{"compound": "ordered Al₀.₅Ga₀.₅NbO₄", "space_group": "Cm, #8", "method": "DFT (PBEsol)", "mean atomic volume [Å³/atom]": 12}
{"compound": "Ga₃AsSb₂", "space_group": "Cm, #8", "method": "PET-MAD-S 1.6 (machine-learned potential)", "mean atomic volume [Å³/atom]": 22}
{"compound": "Rb2MnCl4", "space_group": "I4/mmm", "method": "DFT (PBEsol)", "mean atomic volume [Å³/atom]": 28, "lab value": "volume 29.40 Å³/atom (diffraction)"}
{"compound": "Pd₂CuSn", "space_group": "P4/mmm, #123", "method": "rMS-RPBEl", "mean atomic volume [Å³/atom]": 15}
{"compound": "Si₂H₂Cl₄", "space_group": "P2₁/c, #14", "method": "r2SCAN+D3(BJ)", "mean atomic volume [Å³/atom]": 23}
{"compound": "Hg₄Zn₃Te₇", "space_group": "R3m, #160", "system": "ordered, space group R3m, 43% unlike pairs", "method": "Stillinger-Weber (force field)", "mean atomic volume [Å³/atom]": 31}
{"compound": "Sn4SbAs2", "space_group": "Ama2", "method": "DFT (PBEsol)", "mean atomic volume [Å³/atom]": 30}
{"compound": "SnGaBO₄", "space_group": "Pnma, #62", "method": "DFT (PBEsol)", "mean atomic volume [Å³/atom]": 12}
{"compound": "Sr₂LaTaO₆", "space_group": "C2/m, #12", "system": "-1% biaxial strain parallel to (001)", "method": "r2SCAN meta-GGA", "mean atomic volume [Å³/atom]": 15}
{"compound": "ordered LuTe₀.₅S₀.₅", "space_group": "P6₃/mmc, #194", "method": "PET-OMat-S (machine-learned potential)", "mean atomic volume [Å³/atom]": 23}
{"compound": "B2 HfRu", "space_group": "Pm3̄m, #221", "method": "DFT (PBEsol)", "mean atomic volume [Å³/atom]": 16, "lab value": "volume 16.77 Å³/atom (diffraction)"}
{"compound": "ordered In₀.₆Al₀.₄P₀.₂Sb₀.₈", "space_group": "C2, #5", "method": "HSE06 hybrid DFT", "mean atomic volume [Å³/atom]": 30}
{"compound": "La₂ScTe", "space_group": "Cmme, #67", "method": "PET-MAD-S 1.6 (machine-learned potential)", "mean atomic volume [Å³/atom]": 34}
{"compound": "ZrPtNi₃Pd", "space_group": "Cc, #9", "method": "r2SCAN meta-GGA", "mean atomic volume [Å³/atom]": 14}
{"compound": "AgAuCu3In", "space_group": "P3m1", "method": "PET-OMat-S (machine-learned potential)", "mean atomic volume [Å³/atom]": 15}
{"compound": "NpIn₃", "space_group": "Pm3̄m, #221", "method": "SevenNet-l3i5 (machine-learned potential)", "mean atomic volume [Å³/atom]": 25}
{"compound": "Au5Bi", "space_group": "P2/m", "method": "HSE06 hybrid DFT", "remark": "doubtful: it relaxed to a cell whose proportions differ from the given one's by over 8%", "mean atomic volume [Å³/atom]": 19}
{"compound": "GaBiV₂O₈", "space_group": "P1̄, #2", "method": "PET-OMAD-S (machine-learned potential)", "mean atomic volume [Å³/atom]": 11}
{"compound": "Pb5C3Ge2", "space_group": "P3m1", "method": "DFT (PBEsol)", "mean atomic volume [Å³/atom]": 23}
{"compound": "antiperovskite Lu₃AlC", "method": "HSE06 hybrid DFT", "mean atomic volume [Å³/atom]": 22}
{"compound": "Mo2CrTiN4", "space_group": "P-3m1", "method": "DFT (PBEsol)", "mean atomic volume [Å³/atom]": 9}
{"compound": "ordered In₀.₄Ga₀.₆As₀.₈Sb₀.₂", "space_group": "I4̄m2, #119", "system": "+1% strain applied along the [100] axis", "method": "PET-OMAD-S (machine-learned potential)", "mean atomic volume [Å³/atom]": 26}
{"compound": "HfScZn₄", "space_group": "P6₃mc, #186", "method": "DFT (PBEsol)", "mean atomic volume [Å³/atom]": 16}
{"compound": "VNO2Cl6", "space_group": "Cmmm", "method": "MACE-MPA-0+D3(BJ) (machine-learned potential)", "mean atomic volume [Å³/atom]": 25}
{"compound": "antiperovskite Ni₃GaC", "method": "SOGGA", "mean atomic volume [Å³/atom]": 10}
{"compound": "cubic perovskite SrSnO₃", "method": "DFT (PBEsol)", "mean atomic volume [Å³/atom]": 13, "lab value": "SrSnO3 (Pnma): volume 13.13 Å³/atom (diffraction)"}
{"compound": "V2Ir3Zn", "space_group": "P4/mmm", "system": "at 4.5 GPa", "method": "PET-MAD-S 1.6 (machine-learned potential)", "mean atomic volume [Å³/atom]": 13}
{"compound": "C₈H₆Br₄", "space_group": "P1̄, #2", "method": "SevenNet-0+D3(BJ) (machine-learned potential)", "mean atomic volume [Å³/atom]": 14, "lab value": "volume 14.70 Å³/atom (100 K, diffraction)"}
{"compound": "WV₃O₈", "space_group": "Cmmm, #65", "system": "+1% biaxial strain parallel to (001)", "method": "PET-OMat-S (machine-learned potential)", "mean atomic volume [Å³/atom]": 11}
{"compound": "FeNiMn2O6", "space_group": "R3", "method": "r2SCAN meta-GGA", "remark": "not the ground state", "mean atomic volume [Å³/atom]": 10}
{"compound": "Na2CuF4", "space_group": "P21/c", "system": "-1.2% biaxial strain in the (010) plane", "method": "r2SCAN meta-GGA", "mean atomic volume [Å³/atom]": 12, "lab value": "unstrained Na2CuF4 (P21/c): volume 12.26 Å³/atom (diffraction)"}
{"compound": "BiNbO4", "space_group": "Cmc21", "system": "+0.75% biaxial strain in the (001) plane", "method": "r2SCAN meta-GGA", "mean atomic volume [Å³/atom]": 14, "lab value": "unstrained BiNbO4 (P-1): volume 13.55 Å³/atom (diffraction)"}